At the r2SCAN+rVV10 level, NaZn2Cl5 in P2_1 shows a static relative permittivity of 5.
According to DFT-r2SCAN, BaHf(BO3)2 in R-3 has a static relative permittivity of 13.
According to DFT-HSE06, Ba2LaSbO6 in R-3 has a static relative permittivity of 24. Experiment gives it a static permittivity of 15.8 (polycrystal, resonant modes of a filled microwave cavity).
At the DFT-r2SCAN level, KSc2AsS2 in P-3m1 shows a static relative permittivity of 18.
According to DFT-r2SCAN, BaLa2ZnO5 in I4/mcm has a static relative permittivity of 31. In the lab, BaLa2ZnO5 (I4/mcm) shows a static permittivity of 20.3 (ceramic, at microwave frequency).
At the DFT-r2SCAN level, Li2ZnTiO4 in I-4 shows a static relative permittivity of 8.
According to DFT-r2SCAN, KLiZrF6 in F-43m has a static relative permittivity of 7.
At the DFT-r2SCAN level, Na2PdO3 in C2/m shows a static relative permittivity of 10.